Simulation summary

Crystal  Space group  measured  Functional  Bulk elastic modulus [GPa]
AgAuTe4  P2/c  bulk modulus 41.1 GPa (low-pressure monoclinic P2/c, single crystal, 300 K, high-pressure XRD)  AM05  33
Be4Si2O7(OH)2  Cmc2_1  bulk modulus 70 GPa (bertrandite, single crystal, isothermal, static compression)  BEEF-vdW  78
bct indium  -  bulk modulus 41.8 GPa (synchrotron powder X-ray diffraction to 56 GPa)  revPBE  32
NaCrSi2O6  C2/c  bulk modulus 134 GPa (with a fitted pressure derivative of 2.0, by high-pressure x-ray diffraction, on a single crystal)  optB88-vdW  123
beryllium  P6_3/mmc  bulk modulus 114 GPa (isotropic)  PET-MAD, Reuss's bound at 300 K, on a structure that the potential relaxed and DFT didn't  114
rock-salt barium oxide  Fm-3m  bulk modulus 72 GPa (adiabatic)  PBE+D3  73
permingeatite (Cu3SbSe4)  -  -  SCAN  66
hcp cadmium  P6_3/mmc  bulk modulus 46.7 GPa (hcp)  SCAN  53
zircon terbium vanadate  -  bulk modulus 122 GPa (zircon, powder, 300 K, high-pressure synchrotron XRD)  BLYP  120
antifluorite magnesium silicide  -  bulk modulus 55 GPa  HSE06  58
orthorhombic perovskite lanthanum gallate  -  bulk modulus 172 GPa (isothermal equation of state from diffraction to 2.2 GPa)  rVV10, under hydrostatic pressure  153
wurtzite ZnO  P63mc  bulk modulus 139 GPa (wurtzite)  r²SCAN+D3  154
CdI2-type cobalt(II) bromide  -  bulk modulus 24.9 GPa  BEEF-vdW  17
PdCrO2  R-3m  -  LDA, Reuss's bound, as under hydrostatic pressure  167
beryl (Be3Al2Si6O18)  -  bulk modulus 180 GPa (beryl, hexagonal, single crystal, single-crystal elasticity measurement)  revTPSS  176
rock-salt PbSe  Fm-3m  bulk modulus 47.9 GPa (rock salt, 298 K, high-pressure neutron powder diffraction)  vdW-DF-cx  54
Ta4AlC3 MAX phase  -  bulk modulus 261 GPa (powder, anvil cell compression)  HSE06+D3  273
wolframite-type manganese tungstate  -  bulk modulus 131 GPa (single crystal, high-pressure single-crystal diffraction of Macavei and Schulz)  RPBE, Reuss's bound, as under hydrostatic pressure  90
L12 FeNi3  Pm-3m  -  r2SCAN  210
AlB2-type vanadium diboride  P6/mmm  bulk modulus 286 GPa  HSEsol  326
yttrium orthoaluminate  Pnma  bulk modulus 192 GPa (isothermal equation of state from diffraction to 8.8 GPa)  optB86b-vdW  198
cubic strontium titanate  -  bulk modulus 172.03 GPa (perovskite, cubic, 298 K, isothermal, from single-crystal elastic constants, ultrasonic pulse)  HSE06  194
Nb2SnC MAX phase  P63/mmc  bulk modulus 180 GPa (MAX phase)  r²SCAN, Reuss's bound at 300 K  163
thulium phosphate  I4_1/amd  bulk modulus 144 GPa (zircon, 300 K, high-pressure XRD)  MS2  160